MACE-MPA-0 (machine-learned potential) gives UMn2Ge2 [I4/mmm] (+1.2% biaxial strain in the (001) plane) an E(ε) − E(0) of 1.721 meV per atom and an average in-plane stress (tensile positive) of 1.369 GPa.

v2-sregTM gives hexagonal PdTe (strained +1.5% in shear between [1-100] and [0001]) an electronic density of states near the Fermi level (within about 0.2 eV) of 0.494 states/eV per atom and an average electron speed at the Fermi level of 5.703 10⁵ m/s.

PBEsol gives cubic AlPt2Ti [Fm-3m, #225] (remark: without LO-TO splitting) a highest-frequency Γ mode without LO–TO splitting of 269 cm-1.

vdW-DF-C09 gives tetragonal ordered NaMgAs0.5P0.5 [P-4m2, #115] a harmonic average of the effective mass of holes over crystal directions of 0.302 mₑ.

PBEsol+SOC gives MnNi5Al [P4/mmm] (remark: not the ground state) an electronic density of states near the Fermi level (within about 0.4 eV) of 1.049 states/eV per atom, a largest on-site spin moment of 2.689 μB and a maximum absolute local orbital moment of 0.027 μB.

PET-OMat-S (machine-learned potential) gives rhombohedral Li2HCl [R-3m, #166] (remark: without LO-TO splitting) a highest-frequency Γ mode without LO–TO splitting of 743 cm-1.

MEAM (force field) gives TiPd3 [Pmmn] (+1.5% biaxial strain in the (001) plane) an E(ε) − E(0) of 5.023 meV per atom and an average in-plane stress (tensile positive) of 3.519 GPa.

r2SCANh gives triclinic Ta2NiF12 [P-1, #2] a net magnetic moment μ of 0.13 μ_B/atom.

r2SCAN-L predicts that monoclinic AlAg3Co4 [Cm, #8] (in the ferromagnetic phase) (remark: doubtful: it includes the strain energy of another functional's geometry) has a formation energy per atom of 0.11 eV atom⁻¹.

PBEsol predicts that stannite CdCu2SiTe4 ((110)-plane biaxial strain: -1.2%) has a harmonic average of the effective mass of holes over crystal directions of 0.130 mₑ, an E(ε) − E(0) of 2.526 meV per atom and an average in-plane stress (tensile positive) of -1.201 GPa.

TM predicts that tetragonal AuAgRh2Ba4N2 [P4/mmm, #123] (P4/mmm configuration, 0% heteroatomic pairs) (remark: doubtful: it includes the strain energy of another functional's geometry) has a configurational energy (I4/mmm ordering taken as zero) of -1.071 meV per atom.

PBEsol predicts that SmAgO2 [R-3m] has a density ρ of 7.043 g/cm^3, a mean nearest-neighbour (NN) spacing of 2.093 angstrom, a unit cell dimension a of 3.610 angstrom, a c-axis length of 18.19 angstrom and an average Ag-site bond length (2 nearest neighbors) of 2.018 angstrom.

mBEEF gives hexagonal SnMn4Sb3 [P-6m2, #187] (magnetic configuration: parallel) a net magnetic moment μ of 1.60 μ_B/atom.

PBEsol gives Re5Ni [P4/mmm] an electronic density of states near the Fermi level (within about 0.2 eV) of 1.007 states/eV per atom.

r2SCAN gives tetragonal Rh2YP2 [P4/nmm, #129] an electronic density of states near the Fermi level (within about 0.2 eV) of 0.472 states/eV per atom.

MACE-MPA-0 (machine-learned potential) predicts that tetragonal NiCaN [P4/mmm, #123] (+1.6% uniaxial deformation along [001]) has a volume per atom of 15.1 Å³/atom. When unstrained NiCaN (P42/mmc) is measured, the volume is 14.98 Å³/atom (diffraction).

TM predicts that MgB2GeO6 [R-3] (at 8 GPa) has a photon energy at which the absorption coefficient reaches 10 μm⁻¹ of 6.191 eV, a reflectivity R(λ = 589 nm) of 8.977 %, an optical constant n at 589 nm of 1.856, an extinction coefficient at 589 nm of 0.000, an optical constant n at 193 nm of 2.245 and an extinction coefficient at 193 nm of 0.186.

r2SCAN gives tetragonal ordered InAs0.5SbP2.5 [I-4m2, #119] (lattice fixed to that of In2AsAl2P5) a calculated bandgap energy of 0.00 eV.

PBEsol+D3(BJ) gives C3H6N2S [P21/c] (at 0.5 GPa) a calculated direct gap Eg,dir of 3.478 eV.

PBEsol+DMFT gives tetragonal Al8Fe4Hf [I4/mmm, #139] (under an applied pressure of 10 GPa) a largest long-lived d-shell local moment in the paramagnetic state of 0.778 μB, an instantaneous d-shell moment (maximum over sites) of 1.793 μB and a m*/m_band of 2.220.

CAM-B3LYP predicts that monoclinic Ga6As5Sb [Pm, #6] has a photon energy at which the absorption coefficient reaches 10 μm⁻¹ of 4.147 eV, a reflectivity R(λ = 589 nm) of 23.21 %, an optical constant n at 589 nm of 2.859, an extinction coefficient at 589 nm of 0.000, an optical constant n at 193 nm of 3.864 and an extinction coefficient at 193 nm of 1.646.

PET-OMat-S (machine-learned potential) predicts that trigonal Zn3Hg3S4Te2 [P3m1, #156] has an incompressibility of 46 GPa.

r2SCAN predicts that monoclinic MgGe2Sn2O5 [Cm, #8] (remark: doubtful: the cell's symmetry or starting geometry may have kept it from a lower structure) has a me* of 0.50 mₑ.

r2SCAN gives rhombohedral AlCo3Ti2 [R-3m, #166] an incompressibility of 199 GPa.